Calculations on wurtzite boron phosphide with PBEsol yield a cell volume per atom of 11.6 Å³ per atom. As measured, BP (F-43m) has a volume of 11.68 Å³/atom (diffraction).
Calculations on orthorhombic-I zirconium oxide (space group Pbca, No. 61) with r2SCAN yield a lattice parameter a of 5.099 angstrom, a lattice parameter b of 10.09 angstrom, a c of 5.270 angstrom, a D$_{calc}$ of 6.035 g cm⁻³, a mean nearest-neighbour (NN) spacing of 2.086 angstrom and an average nearest-neighbor distance around Zr (CN = 7) of 2.163 angstrom. In the lab, it shows a = 10.086, b = 5.261, c = 5.091 Å (powder, time-of-flight neutron diffraction, on the paper's own axes). In the lab, ZrO2 (α, monoclinic, P21/c) shows a density of 5.68 g/cm³ (293 K).
With PET-MAD-S 1.6 (machine-learned potential), we obtain for MoVC (space group I-42d) (remark: without LO-TO splitting) a highest-frequency Γ mode without LO–TO splitting of 714 cm⁻¹.
Calculations on FeNaO$_{6}$I (space group P312, No. 149) with HSE06 yield a cell volume per atom of 12.5 Å³ per atom.
With HSE06+D3(BJ), we obtain for GaYTe$_{3}$ (space group Cmc2$_{1}$, No. 36) a softest optical mode frequency at q = 0 (negative if unstable) of 28.02 cm⁻¹.
Calculations on NiIrZrZn (space group F$\bar{4}$3m, No. 216) (on the lattice of MgZrIrNi) with r2SCAN yield a mean nearest-neighbour (NN) spacing of 2.736 angstrom and an average nearest-neighbor distance at the 8-coordinate Zn site of 2.736 angstrom.
Calculations on ZnInAlSe3Te (space group P1) with PBEsol yield a hole eff. mass (directional harmonic avg.) of 0.237 m_0, a shear modulus (VRH average) of 20.02 GPa, a Young's modulus (Voigt–Reuss–Hill average) of 50.85 GPa, a Hill-averaged Poisson ratio of 0.270 and a longitudinal sound velocity v$_{l}$ (polycrystalline) of 3.527 km s⁻¹.
Calculations on NiZnO$_{2}$ (space group Pmmm, No. 47) with HSE06 yield a cell volume per atom of 9.4 Å³ per atom.
Calculations on Sr2Pd3Ge (space group R-3m) with r2SCAN yield a phonon-limited in-plane resistivity ρ$_{ab}$ at 300 K of 30.59 μΩ cm, a ρ$_{c}$ (phonon-limited, 300 K) of 16.91 μΩ cm, an electron-phonon interaction constant lambda of 0.351 and an electron mean free path λ (300 K) of 8.137 nm.
Calculations on InAgCoSe$_{3}$ (space group Cm, No. 8) with r2SCAN (remark: not the ground state) yield a largest atomic spin magnetic moment of 2.432 μB.
With r2SCAN, we obtain for PdCoNbSi$_{2}$ (space group I$\bar{4}$m2, No. 119) a softest optical mode frequency at q = 0 (negative if unstable) of 112.8 cm⁻¹.
With vdW-DF3-opt1, we obtain for HfZr2S4Se2 (space group Cm) a formation energy of -1.62 eV atom⁻¹.
With r2SCAN, we obtain for Zn$_{2}$SrP$_{2}$ (space group P$\bar{3}$m1, No. 164) (at 12 GPa) a hole eff. mass (directional harmonic avg.) of 0.232 m_0.
With PET-MAD-S 1.6 (machine-learned potential), we obtain for IrNbP (space group P$\bar{6}$2m, No. 189) a formation energy of -0.85 eV atom⁻¹.
With HISS, we obtain for lanthanum(III) oxide (La$_{2}$O$_{3}$) (space group Pnma, No. 62) a calculated smallest direct gap of 4.742 eV. When La2O3 (C-form, Ia-3) is measured, the optical gap is 5.6 eV (film, onset of strong absorption, UV absorption edge).
With GW (G0W0 from HSE06), we obtain for Al$_{3}$In$_{2}$As$_{4}$Sb (space group Cm, No. 8) (on the lattice of In2Al3P4Sb) a calculated band-gap energy of 1.83 eV.